First-principles data

According to DFT-HSE06, PbNi2Dy (Fm-3m) has a magnetization M of 1.44 μ_B/atom. Experimentally, unstrained FeNi3 (Pm-3m) has a saturation moment per atom of 1.183 μB (magnetic induction). According to DFT-r2SCAN, L12 FeNi3 (Pm-3m) ((111)-plane biaxial strain: +4.5%, cell clamped out of plane) has a magnetization M of 1.35 μ_B/atom. At the DFT-r2SCAN level, Bi2MnPb3O9 (P-3m1) (keeping the Ba3MnBi2O9 lattice) shows a magnetization M of 0.22 μ_B/atom. According to r2SCAN+D3(BJ), W2VS4Te2 (P3m1) has a magnetization M of 0.11 μ_B/atom. According to DFT-r2SCAN, FeScSrBaO6 (F-43m) (keeping the BaSrScTiO6 lattice) has a magnetization M of 0.30 μ_B/atom. According to DFT-r2SCAN, Fe9Ge (C2/m) (under uniaxial strain of +0.8% in the [001] direction) has a magnetization M of 2.24 μ_B/atom. At the DFT-PBEsol level, Co2PtPd8 (C2/m) (on the lattice of Co2PtNi8) shows a magnetization M of 0.51 μ_B/atom. According to r2SCAN+D3(BJ)-ATM, C10H2CuF12O4 (P-1) (at 1 gigapascals) has a magnetization M of 0.03 μ_B/atom. According to MS2, SnAu2Mn (Fm-3m) (+1.5% strain along [111], no Poisson relaxation) has a magnetization M of 1.07 μ_B/atom. According to DFT-HSE06, InCuRbF6 (P-31m) (remark: doubtful: the run may have ended in a false, metastable or unconverged electronic or spin state) has a magnetization M of 0.11 μ_B/atom. According to PBEsol+SOC, InAu2Ce (Fm-3m) has a magnetization M of 0.12 μ_B/atom. At the DFT-PBEsol level, Fe2NiSe4 (C2/m) (biaxially strained by -0.75% in the (001) plane) shows a magnetization M of 0.18 μ_B/atom. At the DFT-r2SCAN level, Cd5FeY (P4/mmm) (biaxially strained by +0.8% in the (110) plane) (remark: not the ground state) shows a magnetization M of 0.00 μ_B/atom. At the v2-sregTM level, Co3BiO8 (R-3m) (at 20 GPa) shows a magnetization M of 0.17 μ_B/atom. At the DFT-r2SCAN level, Fe5Hf (F-43m) ((001)-plane biaxial strain: +2%, cell clamped out of plane) shows a magnetization M of 1.98 μ_B/atom. At the WC level, Ni3Co3FeMn (P4mm) shows a magnetization M of 1.29 μ_B/atom. At the DFT-HSE06 level, Cu3Mn3Se8 (R-3m) (ferromagnetic alignment) shows a magnetization M of 0.58 μ_B/atom. According to DFT-r2SCAN, Am2O2BrCl (P4mm) has a magnetization M of 2.00 μ_B/atom. Experiment gives unstrained Cr2CuS4 (Fd-3m) a saturation moment per atom of 0.6571 μB (polycrystal, 4.2 K, pendulum magnetometer). According to DFT-PBEsol, Cr2CuS4 (I4_1/amd) (biaxially strained by +2% in the (001) plane) has a magnetization M of 0.72 μ_B/atom. At the optB86b-vdW level, PdUGe (P-62m) shows a magnetization M of 0.81 μ_B/atom. According to DFT-PBEsol, Ni5Lu (P6/mmm) (under uniaxial strain of +2% in the [0001] direction) has a magnetization M of 0.24 μ_B/atom. At the r2SCAN+rVV10 level, MoZrTi2Se8 (C2/m) (biaxially strained by +1.5% in the (100) plane) shows a magnetization M of 0.18 μ_B/atom. According to DFT-r2SCAN, GaPd8Ni2 (C2/m) (ferromagnetic) has a magnetization M of 0.32 μ_B/atom. According to v2-sregTM, Ti3WO8 (Immm) has a magnetization M of 0.15 μ_B/atom. According to DFT-r2SCAN, Ni2PtMnW2 (P4mm) (biaxially strained by -0.8% in the (100) plane) has a magnetization M of 0.00 μ_B/atom. At the SCAN+rVV10 level, O (R-3m) (at 1.5 gigapascals) shows a magnetization M of 1.00 μ_B/atom. At the DFT (LDA) level, Mn2TiTe6 (C2/m) shows a magnetization M of 0.55 μ_B/atom. According to DFT (LDA), Mn3TaZr2 (P4/mmm) (under uniaxial strain of +1.6% in the [001] direction) has a magnetization M of 0.00 μ_B/atom. At the SCAN+rVV10 level, Fe2NpSi2 (I4/mmm) (biaxially strained by +1.5% in the (001) plane) shows a magnetization M of 0.46 μ_B/atom. According to PBEsol+U, URb2Br6 (Fm-3m) has a magnetization M of 0.22 μ_B/atom. At the optB86b-vdW level, CuNi2Pt4Co (P4mm) shows a magnetization M of 0.55 μ_B/atom. At the vdW-DF-cx level, FeNaF6 (R-3) shows a magnetization M of 0.38 μ_B/atom.